Computed values

Calculations on Al1 Ta1 (P2_13, no. 198) (constrained to the TaSi lattice) with HSE yield a calculated energy gap of 0.00 eV. As measured, unstrained Al1 Ta1 (phase not stated) has a band gap of 0 eV (metallic, no gap).
Calculations on Ba1 F2 Sr1 (C2/m, no. 12) with optPBE-vdW yield a calculated energy gap of 0.00 eV.
With HISS, we obtain for Se2 Ti3 (I4/mmm, no. 139) a calculated energy gap of 0.00 eV.
Calculations on Zr6Ta3Ir2Rh (Cmmm) (+2.25% biaxial strain in the (100) plane, other dimensions held) with GGA-PBEsol yield a calculated energy gap of 0.00 eV.
Calculations on beta-CoGa (+1% axial strain in the [001] direction) with HSE yield a calculated energy gap of 0.00 eV.
Calculations on Mg1 Ni1 Y2 (P4/mmm, no. 123) (constrained to the Y2NiZn lattice) with rMS-RPBEl yield a calculated energy gap of 0.00 eV.
Calculations on Al3 As2 Sb1 (Pmn2_1, no. 31) with revTPSS yield a calculated energy gap of 0.69 eV.
With DFT-LDA, we obtain for BaAuSiGe2 (I4mm) a calculated energy gap of 0.00 eV.
With HSE06@PBE, we obtain for Cs2NaYCl6 (Fm-3m) a calculated energy gap of 6.70 eV.
Calculations on Hg2SSe (I-42d) (on the lattice of Cd2SSe) with HSEsol yield a calculated energy gap of 0.00 eV.
Calculations on PdTl2F6 (Fm-3m) with GGA-PBEsol (remark: doubtful: two programs disagree under PBEsol) yield a calculated energy gap of 1.62 eV.
Calculations on cubic titanium disulfide with HSE yield a calculated energy gap of 0.24 eV. Experiment gives TiS2 (P-3m1) a band gap of 0.2 eV (approximate, degenerate semiconductor).
With HSE, we obtain for ReO3-type calcium hexafluorozirconate ((001) biaxial strain, ε = +2.4%) a calculated energy gap of 9.08 eV.
With GGA-PBEsol, we obtain for Hg4 S3 Te1 (Pmn2_1, no. 31) a calculated energy gap of 0.00 eV.
With r²SCAN, we obtain for Ba4FeCoO6 (C2/m) a calculated energy gap of 0.57 eV.
With HISS, we obtain for Br3 Cl1 I2 Rb2 (R3m, no. 160) a calculated energy gap of 3.24 eV.
Calculations on Al1 In3 P3 Sb1 (R3m, no. 160) with HISS yield a calculated energy gap of 0.57 eV.
Calculations on B3 P2 Sb1 (P-4m2, no. 115) with vdW-DF3-opt1 yield a calculated energy gap of 0.18 eV.
With GW (G0W0 from PBEsol), we obtain for barium aluminum tantalate (Ba2AlTaO6) (Fm-3m, no. 225) a calculated energy gap of 5.30 eV.
With HSE12s, we obtain for B20 RuGe (-1% axial strain in the [111] direction) a calculated energy gap of 0.60 eV. When unstrained RuGe (B20 cubic, P213) is measured, the band gap is 0.15 eV (ceramic, electrical resistivity).
With LMBJ, we obtain for F1 O1 Sr1 (C2/m, no. 12) a calculated energy gap of 6.56 eV.
Calculations on Cu1 Ge1 S4 Tl1 (I-4, no. 82) (constrained to the CuInGeS4 lattice) with HSE yield a calculated energy gap of 1.61 eV.
Calculations on Al1 Ga1 S1 Se1 (P3m1, no. 156) (under biaxial strain of -3% in the (0001) plane, other dimensions fixed) with GW (G0W0 from r²SCAN) yield a calculated energy gap of 2.37 eV.
With HSE, we obtain for Nb5 Sn2 V1 (P-4m2, no. 115) a calculated energy gap of 0.00 eV.